## Ga3AlO6 (R3), +2% (0001) biaxial strain, out-of-plane dimension fixed
LDA results
average electron effective mass: 0.26 m_0

## Ni3Zn3Ge2 (Pm), ε_biax = +1.5% in the (001) plane
GGA-PBEsol results
N(E) within ~0.2 eV of E_F: 0.400 states/eV per atom
strain energy per atom: 2.942 meV atom⁻¹
average in-plane stress (σ_xx + σ_yy)/2 (tensile > 0): 2.561 GPa

## CoPd3Ni2 (Amm2)
WC results
calculated VBM–CBM gap: 0.00 eV

## Ba2ZrTiO6 (Amm2), [010]–[100] shear strain: +3.38%
LDA results
average electron effective mass: 0.72 m_0

## WMo2ReS8 (Pmm2), uniaxial strain ∥ [001]: -1.5%
PBE+D3(BJ) results
lattice parameter a: 3.147 angstrom
unit-cell parameter b: 12.09 angstrom
lattice parameter c: 5.374 angstrom
ρ_calc: 6.644 g/cm^3
average nearest-neighbor distance ⟨d_NN⟩: 2.389 angstrom
shortest S nearest-neighbour distance: 2.366 angstrom

## Pb2RuNbO6 (I4/m)
MACE-MPA-0 (machine-learned potential) results
heat of formation: -1.69 eV/atom

## beta-quartz SiO2, uniaxial strain ∥ [1-100]: +1.5%
HSE06@PBE results
calculated minimum direct band gap: 7.652 eV
lab value: unstrained SiO2 (P42/mnm): optical gap = 8.75 eV (single crystal, 290 K, optical absorption threshold)

## rutile (TiO2), pressurized to 3 GPa
LDA results
remark: doubtful
average electron effective mass: 0.77 m_0
lab value: TiO2 (anatase, I41/amd) at ambient pressure: electron mass = 1 m_e (smallest effective mass, slightly oxygen-deficient)

## ScCu2GaO4 (C2/m)
mBJ results
average electron effective mass: 0.62 m_0

## MgGeO3 (Cm), -0.5% uniaxial strain along [100]
GGA-PBEsol results
strain energy per atom: 0.127 meV atom⁻¹
uniaxial stress σ (positive in tension): -0.525 GPa

## CdS (Cmc21)
GGA-PBE results
calculated VBM–CBM gap: 1.10 eV
lab value: CdS (wurtzite, zincblende): band gap = 2.42 eV (300 K, direct)

## Cd2Zn2S3Se (R3m)
SevenNet-0+D3(BJ) (machine-learned potential) results
remark: without LO-TO splitting
highest optical phonon frequency at Γ: 305 1/cm

## Bi2FeScO6 (P4/mmm)
GGA-PBEsol results
volume per atom: 12.0 Å³ per atom

## Cs2PtC2 (P-3m1), uniaxial strain ∥ [0001]: +1.5%
GGA-PBEsol results
lowest q = 0 optical phonon frequency ν_opt (minus sign if imaginary): 27.54 1/cm
average electronic part of the relative permittivity: 6.827
polarization-averaged long-wavelength refractive index: 2.613

## In3GaAs3Sb (Amm2)
r2SCAN+D3(BJ)-ATM results
bulk elastic modulus: 56 GPa

## TaVO5 (Pmn21)
PW91 results
remark: doubtful: it includes the strain energy of another functional's geometry
heat of formation: -2.54 eV/atom

## LaYBr3Cl3 (P-6)
HSE06@PBE results
calculated VBM–CBM gap: 5.68 eV

## SrAgNiAs2 (I-4m2), +2% biaxial strain in the (001) plane
GGA-PBEsol results
lattice parameter a: 4.340 angstrom
lattice parameter c: 10.34 angstrom
ρ_calc: 6.894 g/cm^3
average nearest-neighbor distance ⟨d_NN⟩: 2.688 angstrom
shortest Sr nearest-neighbour distance: 3.327 angstrom
d_max from Sr to its first coordination shell: 3.374 angstrom

## RhPt2Te6 (C2/m)
GGA-PBE results
ρ_calc: 9.157 g/cm^3
average nearest-neighbor distance ⟨d_NN⟩: 2.684 angstrom
lattice parameter a: 21.10 angstrom
unit-cell parameter b: 4.056 angstrom
lattice parameter c: 5.334 angstrom
conventional unit-cell parameter β: 90.06 deg

## Ti2NbMo3 (Cmmm), ε_biax = -2.4% in the (001) plane
GGA-PBE results
N(E) within ~0.2 eV of E_F: 1.151 states/eV per atom

## Ru5Rh (Pmm2)
GGA-PBEsol results
N(E) within ~0.4 eV of E_F: 0.913 states/eV per atom

## Mg2SnSiN4 (I-4)
SevenNet-0 (machine-learned potential) results
bulk elastic modulus: 139 GPa

## TaTe4 (P4/mcc)
r²SCAN results
remark: doubtful: it includes the strain energy of another functional's geometry
heat of formation: -0.26 eV/atom

## WSe3 (P4/mbm), +1.5% (001) biaxial strain, out-of-plane dimension fixed
LDA results
remark: doubtful: the gap is so narrow that the bands may be crossed or inverted
calculated minimum direct band gap: 0.445 eV

## GaAlN2 (P3m1)
GW (G0W0@PBEsol) results
calculated VBM–CBM gap: 3.90 eV

## YLuO3 (R-3c)
GGA-PBEsol results
heat of formation: -3.48 eV/atom

## TaNbO5 (Pmm2)
GGA-PBE results
lattice parameter a: 3.856 angstrom
unit-cell parameter b: 13.06 angstrom
lattice parameter c: 3.951 angstrom
ρ_calc: 5.903 g/cm^3
average nearest-neighbor distance ⟨d_NN⟩: 1.888 angstrom
shortest Ta nearest-neighbour distance: 1.857 angstrom

## wurtzite ZnS, ε_biax = -0.8% in the (0001) plane
revPBE results
volume per atom: 20.4 Å³ per atom
lab value: unstrained ZnS (P63mc): volume = 19.81 Å³/atom (diffraction)

## Sc3InN4 (C2/m), -0.8% biaxial strain in the (100) plane
GGA-PBE results
hole effective mass (harmonic mean over directions): 0.562 m_0
strain energy per atom: 2.253 meV atom⁻¹
average in-plane stress (σ_xx + σ_yy)/2 (tensile > 0): -3.605 GPa

## HfSe2, free-standing 2D crystal, strained -0.8% along both in-plane axes
GGA-PBEsol results
E_vac − E_VBM: 5.37 eV

## NbMn2Al (Fm-3m), no spin
WC results
N(E) within ~0.4 eV of E_F: 1.337 states/eV per atom

## CsTlI3 (Pm-3m)
SevenNet-l3i5 (machine-learned potential) results
bulk elastic modulus: 13 GPa